First-principles data

A substitutional vanadium impurity at the W site in ordered W0.5Mo0.5B2 (space group P-6m2) (16.7% V) was studied in PBE, where its unit-cell edge length a equals 3.010 angstrom, its c-axis length equals 13.96 angstrom, its average bond length at the dopant site (10 nearest neighbors) equals 2.310 angstrom and its relative change in mean atomic volume equals -0.809 %.
Within PBEsol, ordered CdTe0.25S0.75 (space group P-43m) is found to have a density ρ of 5.182 g/cm³, a mean nearest-neighbour (NN) spacing of 2.576 angstrom, a unit-cell edge length a of 5.998 angstrom, an average bond length from S to its 4 closest atoms of 2.551 angstrom and an average bond length from Te to its 4 closest atoms of 2.746 angstrom.
Within GFN1-xTB (tight binding), ordered In0.25Al0.75As0.25P0.75 (space group Cm) is found to have a mean atomic volume of 23 Å3/atom.
Within SevenNet-l3i5 (machine-learned potential), K3NaTeSeO6 (space group P3) is found to have a highest phonon frequency at q = 0 for the cell used in the calculation of 776.8 cm^-1 and a ΔE_mix vs. P-3 K3NaTe2O6 and P-3 K3NaSe2O6 of 1.260 meV/atom.
the PtNiGeSi (110) surface (space group Pmm2) (7.1 Å film) was studied in PBEsol (remark: doubtful), where its density of states within about 0.2 eV of the Fermi energy equals 0.305 states/eV per atom.
In experiments on bulk SiO2 (P42/mnm), the optical gap is 8.75 eV (single crystal, 290 K, optical absorption threshold). Within HSE06@PBE, a (110)-oriented surface of stishovite (silicon dioxide) (space group P42/mnm) (11.8 Å film) is found to have a calculated Eg^dir of 5.944 eV.
A neutral Fe monovacancy in MnFe2Al (space group R-3m) (32-atom cell, from the pure elements) was studied in LDA (remark: doubtful), where its formation enthalpy equals 1.8 eV.
TiWRh2 (space group P4/mmm) was studied in SCAN, where its density of states within about 0.4 eV of the Fermi energy equals 0.768 states/eV per atom.
Within r2SCAN, the FeCoPtNi (110) surface (space group P4mm) (3.7 Å film) (remark: doubtful: it includes the strain energy of another functional's geometry) is found to have a surface energy γ of 2.2 J m-2.
Within LDA, the (001) surface of AgTcO4 (space group I41/a) (5.5 Å film) is found to have a surface energy γ of 0.4 J m-2.
In the lab, MoSe2 (P63/mmc) shows a band gap of 1.1 eV (indirect). 2H-molybdenum diselenide was studied in revTPSS, where its calculated largest spacing between adjacent energy levels near the Fermi level equals 0.716 eV and its calculated gap between the highest occupied and lowest unoccupied levels equals 0.716 eV.
Within PBEsol, Cd3Zn3S5Se (space group P3m1) is found to have a unit-cell edge length a of 3.963 angstrom and a c-axis length of 19.79 angstrom.
A substitutional C impurity at the N site in GeSi2N4 (space group I-42d) (1 in 16) was studied in PBE (remark: doubtful), where its calculated gap between the highest occupied and lowest unoccupied levels equals 1.016 eV.
the TiSnO4 (010) surface (space group Cmmm) (6.7 Å film) was studied in PBEsol, where its surface energy γ equals 0.7 J m-2.
Within PET-OMAD-S (machine-learned potential), a neutral C monovacancy in Si4GeC3 (space group P-43m) (32-atom cell, from the pure elements) is found to have a formation enthalpy of -0.7 eV.
Within PBE, MgSnZn4O6 (space group Cm) is found to have an E_f of -1.5 eV/atom.
Within PBE, NbWO4 (space group Cmmm) is found to have a density of states within about 0.2 eV of the Fermi energy of 0.519 states/eV per atom, a G_Hill of 121.2 GPa, a Young's modulus E in the Hill approximation of 314.4 GPa, a Poisson's ratio from the Hill-averaged bulk and shear moduli of 0.297, a longitudinal sound speed in the polycrystalline material of 7.197 km/s and a speed of sound (shear waves, polycrystal) of 3.871 km/s.
the W2Ni3Si (10-10) surface (space group P63/mmc) (12.3 Å film) was studied in r2SCAN (remark: doubtful: it includes the strain energy of another functional's geometry), where its surface energy γ equals 3.2 J m-2.
Ga substituting for Zn in CdZnSeTe (space group R3m) (1 in 7) was studied in PBE (remark: doubtful: it includes the strain energy of another functional's geometry), where its substitution energy equals 0.7 eV.
Experiment gives the (110) surface of GaP (F-43m) an electron affinity of 3.74 eV ((110) face, photoemission ionisation energy less the band gap). the 3C-gallium(III) phosphide (110) surface (5.8 Å film) was studied in PBE0@PBE, where its conduction band minimum below the vacuum level equals 4.4 eV.
Within PBEsol, the (110) surface of Li2AgIn (space group F-43m) (11.5 Å film) is found to have a calculated electronic band gap of 0.0 eV.
The (11-20) surface of wurtzite CdTe (space group P63mc) (9.3 Å film) was studied in PBE+D3(BJ) (remark: doubtful: it includes the strain energy of another functional's geometry), where its surface energy γ equals 0.3 J m-2.
Within MACE-MPA-0 (machine-learned potential), a neutral Si interstitial in SiGe (space group R3m) (under +0.5% of biaxial strain in the (0001) plane ({111} on the underlying cubic axes), 32-atom cell, Si-rich) is found to have a formation enthalpy of 2.8 eV.
Within PBE, the SrMg2N2 (11-20) surface (space group P-3m1) (3.6 Å film) is found to have a surface energy γ of 1.2 J m-2.